Simulation summary

Crystal  Symmetry  Case  Method  Remark  Calculated band gap E_g [eV]  observed
SnGeSi10  #6  -  GW (G0W0 from PBE)  -  0.70  -
Li2Zn(11-20) slab  #160  film 7.1 angstroms in thickness  PBE+D4  -  0.00  -
rutile NiF2  P42/mnm  (001) surface, 7.7 Å film  WC  doubtful  0.00  bulk NiF2 (P42/mnm): band gap = 9.0 eV
orthorhombic-I HfO2  Pbca  -  PBE0@PBE  -  6.59  HfO2 (monoclinic, P21/c): band gap = 5.8 eV
BiSbSe3  #160  two-dimensional structure, 1-layer slab  HSEsol  -  1.16  -
BiSb3Se2Te4  #6  -  r²SCAN+D3(BJ)  -  0.31  -
ordered Ba0.5Ca0.5F2(11-20) slab  #166  film 8.3 angstroms in thickness  optB88-vdW  -  5.62  -
HfSiO4(010) slab  #65  film 6.6 angstroms in thickness  HSE06@PBE  -  4.07  bulk HfSiO4 (amorphous): band gap = 6.0 eV
ordered SrHf0.5Zr0.25Ti0.25O3  #83  -  DFT-LDA  -  2.75  -
BaPbS2  R-3m  -  HSE06@PBE  -  2.47  -
chalcopyrite AgAlSe2  -  -  HSE06 hybrid DFT  -  2.17  band gap = 2.55 eV (chalcopyrite)
Cu2Sb-type MnAlGe  P4/nmm  (100) surface, 9.6 Å film  optB86b-vdW  -  0.00  bulk MnAlGe (P4/nmm): band gap = 0 eV (metallic, no gap)
Ga4YInAl4N10  #6  -  DFT (PBE)  -  1.17  -
HfWO4  Pmmm  (010) surface, 17.1 Å film  WC  -  0.00  -
In2SiGeO7  Cm  -  HSE06@PBE  -  3.95  -
ordered CdS0.8Se0.2(100) slab  #44  film 8.3 angstroms in thickness  DFT (PBEsol)  -  1.59  -